Within rev-vdW-DF2, a two-dimensional (2D) nanosheet of rhombohedral tungsten(IV) sulfide (2 layers) (remark: doubtful) is found to have a valence band maximum below the vacuum level of 5.4 eV. Experimentally, WS2 (R3m) has an ionisation energy of 5.74 eV (film, 1 layer).

The (11-20) surface of InAlPAs [R3m] (12.4 Å film) was studied in HSE06 hybrid DFT, where its valence band maximum below the vacuum level equals 5.5 eV.

a (010)-oriented Al2 As1 Ga1 P2 surface [Imm2, no. 44] (9.8 Å film) was studied in DFT (PBEsol), where its valence band maximum below the vacuum level equals 5.4 eV.

a (11$\bar{2}$0)-oriented Cl4 La1 Rb1 surface [R$\bar{3}$m, no. 166] (10.2 Å film) was studied in PBE0@PBE, where its valence band maximum below the vacuum level equals 8.2 eV.

Within DFT (PBEsol), a (100)-oriented magnesium metagermanate surface [C2/m, no. 12] (16.0 Å film) is found to have a valence band maximum below the vacuum level of 6.6 eV.

Within DFT (PBEsol), a (100)-oriented rutile titanium(IV) oxide surface (11.5 Å film) is found to have a valence band maximum below the vacuum level of 7.6 eV. Measurements on TiO2 (P42/mnm) find an ionisation energy of 7.36 eV (single crystal, (001) face, photoelectron spectroscopy).

a (100)-oriented diindium trioxide surface [C2/m, no. 12] (17.4 Å film) was studied in DFT (PBEsol), where its valence band maximum below the vacuum level equals 6.4 eV. Experiment gives In2O3 (Ia-3) an ionisation energy of 8.15 eV.

Within DFT (PBEsol), the (110) surface of SnGe [F-43m] (4.3 Å film, hydrogen-capped) is found to have a valence band maximum below the vacuum level of 4.9 eV.

A (001) slab of sanmartinite (zinc tungsten oxide) (7.4 Å film) was studied in HSE06@PBE, where its valence band maximum below the vacuum level equals 8.9 eV.

a (11$\bar{2}$0)-oriented diindium trisulfide surface [R$\bar{3}$, no. 148] (9.7 Å film) was studied in DFT-LDA, where its valence band maximum below the vacuum level equals 6.7 eV.

A two-dimensional (2D) nanosheet of Ga1 In1 Se1 Te1 [R3m, no. 160] (2 layers) was studied in DFT (PBEsol) (remark: doubtful), where its valence band maximum below the vacuum level equals 5.6 eV.

Within PBE+rVV10L, a sheet of WMoS4 [Cm] (2 layers) (remark: doubtful) is found to have a valence band maximum below the vacuum level of 5.3 eV.

A neutral Te vacancy (site 5 of 6) in a sheet of Bi2InSbTe6 (20-atom cell) was studied in DFT-LDA (remark: doubtful), where its valence band maximum below the vacuum level equals 4.9 eV.

Within r2SCAN meta-GGA, the (110) surface of rutile HfO2 [P42/mnm] (6.9 Å film) is found to have a valence band maximum below the vacuum level of 7.8 eV.

a (11$\bar{2}$0)-oriented Ca1 P2 Zn2 surface [P$\bar{3}$m1, no. 164] (8.0 Å film) was studied in WC, where its valence band maximum below the vacuum level equals 4.2 eV. Experimentally, Ca1 P2 Zn2 (P-3m1) has an ionisation energy of 5 eV (powder, photoelectron yield spectroscopy).

Within rVV10, a two-dimensional (2D) nanosheet of Al1 Ga2 N3 [Fmm2, no. 42] (2 layers) is found to have a valence band maximum below the vacuum level of 5.5 eV.

a (11$\bar{2}$0)-oriented Ba2 O1 S1 surface [P3m1, no. 156] (4.6 Å film) was studied in DFT-LDA, where its valence band maximum below the vacuum level equals 4.0 eV.

Within DFT (PBEsol), a two-dimensional (2D) nanosheet of sodium tetrachlorobismuthate is found to have a valence band maximum below the vacuum level of 7.5 eV.

Within PBE+D3(BJ), a two-dimensional (2D) nanosheet of ordered In$_{0.5}$Ga$_{0.5}$Se [P$\bar{3}$m1, no. 164] (2 layers) is found to have a valence band maximum below the vacuum level of 5.5 eV.

The (110) surface of chalcopyrite ZnSnP2 [I-42d] (7.9 Å film) was studied in HSE06@PBE, where its valence band maximum below the vacuum level equals 5.6 eV. Experimentally, ZnSnP2 (I-42d) has an ionisation energy of 5.2 eV.

a (010)-oriented N2 O1 Si1 Ti1 surface [Cc, no. 9] (8.7 Å film) was studied in PW91, where its valence band maximum below the vacuum level equals 5.0 eV.

a (11$\bar{2}$0)-oriented wurtzite beryllium monoxide surface (10.8 Å film) was studied in r2SCAN+D4, where its valence band maximum below the vacuum level equals 7.7 eV.

Within PBE+D3(BJ), a two-dimensional (2D) nanosheet of diantimony tritelluride [Pnma, no. 62] (1 layer) is found to have a valence band maximum below the vacuum level of 4.8 eV.

Within optB88-vdW, a (100)-oriented Al1 Ga2 Sb3 surface [Imm2, no. 44] (4.3 Å film) is found to have a valence band maximum below the vacuum level of 4.9 eV.

a (11$\bar{2}$0)-oriented S2 Se2 Te1 Zn5 surface [R3m, no. 160] (6.0 Å film) was studied in DFT (PBEsol), where its valence band maximum below the vacuum level equals 5.7 eV.

Within HSE06@PBE, a (0001)-oriented corundum-type lutetium sesquisulfide surface (9.0 Å film) is found to have a valence band maximum below the vacuum level of 7.8 eV.

a (11$\bar{2}$0)-oriented Cu1 O1 S1 Y1 surface [R3m, no. 160] (11.4 Å film) was studied in DFT (PBEsol), where its valence band maximum below the vacuum level equals 4.0 eV.

a (010)-oriented ordered Cd$_{0.5}$Zn$_{0.5}$O surface [Pmc2$_1$, no. 26] (12.1 Å film) was studied in HSE06@PBE, where its valence band maximum below the vacuum level equals 6.9 eV.

A two-dimensional (2D) nanosheet of Bi1 Sb1 Te3 [R3m, no. 160] (2 layers) was studied in PBE+D3(BJ) (remark: doubtful), where its valence band maximum below the vacuum level equals 4.8 eV.

a (11$\bar{2}$0)-oriented Cd2 Hg1 S5 Zn2 surface [R3m, no. 160] (8.0 Å film) was studied in HSE03, where its valence band maximum below the vacuum level equals 6.5 eV.

Within PW91, a two-dimensional (2D) nanosheet of Cr1 Ge1 Te3 is found to have a valence band maximum below the vacuum level of 4.9 eV.

a (110)-oriented zinc-blende gallium mononitride surface (8.0 Å film) was studied in PBE0@PBE, where its valence band maximum below the vacuum level equals 7.0 eV. Experiment gives GaN (P63mc) an ionisation energy of 7.5 eV (p-type; sum of electron affinity and band gap).